DFT results

[mBJ] SrLa2SnO6 (No. 146), +2% biaxial strain in the (0001) plane, other dimensions held (remark: doubtful): directionally averaged hole effective mass (harmonic mean) = 2.207 mₑ
[r2SCAN+D3(BJ)] C6H4BrNO2 (No. 1), at 2 GPa (remark: doubtful): directionally averaged hole effective mass (harmonic mean) = 2.235 mₑ
[r2SCAN+rVV10] ScInGaCoO6 (R3) (remark: doubtful): directionally averaged hole effective mass (harmonic mean) = 4.196 mₑ
[r2SCAN] RbMg4Sb3 (P4/mmm): directionally averaged hole effective mass (harmonic mean) = 0.563 mₑ
[r2SCAN+D3(BJ)] C6H2F4O2 (No. 14) (remark: doubtful): directionally averaged hole effective mass (harmonic mean) = 7.712 mₑ
[mBEEF] RaAg2SiSe4 (No. 23): directionally averaged hole effective mass (harmonic mean) = 0.405 mₑ
[r2SCAN] SiF4 (tetrafluorosilane) (No. 15) (remark: doubtful): directionally averaged hole effective mass (harmonic mean) = 7.334 mₑ
[GLLB-SC] CaNaAuGeS4 (No. 5), -3% biaxial strain in the (010) plane: directionally averaged hole effective mass (harmonic mean) = 0.980 mₑ
[SCAN+rVV10] AgAlSiTe4 (I-4): directionally averaged hole effective mass (harmonic mean) = 0.290 mₑ
[PBEsol] Bi2O2Se (I4/mmm), -1.5% uniaxial strain along [100]: directionally averaged hole effective mass (harmonic mean) = 0.457 mₑ, strain-induced change in total energy = 1.576 meV atom⁻¹, uniaxial stress σ (positive in tension) = -1.839 GPa [measured: unstrained Bi2O2Se (I4/mmm): hole mass = 2.41 m_e (single crystal, longitudinal, ARPES)]
[PBEsol] Sr2TeSe2 (I4/mmm), at 3 GPa: directionally averaged hole effective mass (harmonic mean) = 0.453 mₑ
[r2SCAN] In2GaAlP4 (No. 160), -0.8% biaxial strain in the (0001) plane: directionally averaged hole effective mass (harmonic mean) = 0.262 mₑ, strain-induced change in total energy = 1.659 meV atom⁻¹, avg. in-plane stress (+ = tension) = -1.384 GPa